First-principles data

1. silica (space group #33): DSH calculated min. direct gap 10.89 eV; vs experiment: SiO2 (P42/mnm): optical gap 8.75 eV (single crystal, 290 K, optical absorption threshold)
2. BiCdI6Rb (space group #149), at p = 6 GPa: HSE06 calculated min. direct gap 3.254 eV
3. Al6AsP3Sb2 (space group #156), fixed Ga6P3AsSb2 cell: HSE06 calculated min. direct gap 1.327 eV
4. BiCl2SbTe2 (space group #6): RS-DDH calculated min. direct gap 1.798 eV
5. F4Tl2Zn (space group #139): PBEsol calculated min. direct gap 3.502 eV
6. chalcopyrite zinc tin nitride: r2SCAN calculated min. direct gap 0.389 eV
7. Li2O (space group Pnma), +1% uniaxial strain along [010], other dimensions held: HISS calculated min. direct gap 8.478 eV
8. BaSnBiTaO6 (space group Cm): GW (G0W0 from HSE06) calculated min. direct gap 4.202 eV
9. BInN2 (space group #115), at p = 1.5 GPa: HSE06 calculated min. direct gap 2.015 eV
10. AsGaIn4Sb4 (space group #44): HSE06 calculated min. direct gap 0.183 eV
11. Cu2NaSe2Tl (space group #164): HSE06 calculated min. direct gap 1.174 eV
12. LaGaSe2 (space group P21), at 1 GPa: HSE06 calculated min. direct gap 1.252 eV
13. Mg3Nb2O8 (space group C2/m), -1.5% uniaxial strain along [001]: HSE06 calculated min. direct gap 6.218 eV, E_strain 1.288 meV/atom, uniaxial normal stress (compression negative) -2.311 GPa
14. Ag2P2O7 (space group C2/m): PBEsol (remark: doubtful: the gap is so narrow that the bands may be crossed or inverted) calculated min. direct gap 0.255 eV
15. vanadium pentoxide (space group #2), uniaxially strained by +1% along [100]: HSE06+D3(BJ) calculated min. direct gap 3.628 eV, E_strain 0.122 meV/atom, uniaxial normal stress (compression negative) 0.360 GPa; vs experiment: unstrained V2O5 (Pmmn): smallest direct gap 2.3 eV (powder, diffuse reflectance)
16. Sr2Ga2Al2TeS7 (space group Cm), -2.4% uniaxial strain along [100]: HSE06 calculated min. direct gap 3.806 eV
17. HgPb4STe4 (space group #160): HSE06 calculated min. direct gap 1.274 eV, hole effective mass mh* harmonically averaged over directions 0.260 m₀
18. cesium nitrate (space group #59): HSE06 calculated min. direct gap 5.258 eV
19. ilmenite-type ZnGeO3 (space group R-3): DSH calculated min. direct gap 5.955 eV
20. Cd3Zn3S2Se4 (space group P3m1): v2-sregTM calculated min. direct gap 1.070 eV
21. AlMg2NO2 (space group #36): LDA calculated min. direct gap 2.851 eV
22. In2Ga3As4Sb (space group Cm): r2SCAN+D3(BJ)-ATM calculated min. direct gap 0.384 eV
23. BeTe6Zn5 (space group #156): r2SCAN calculated min. direct gap 1.990 eV
24. Cd3MgO4 (space group #215): HSE06 calculated min. direct gap 1.846 eV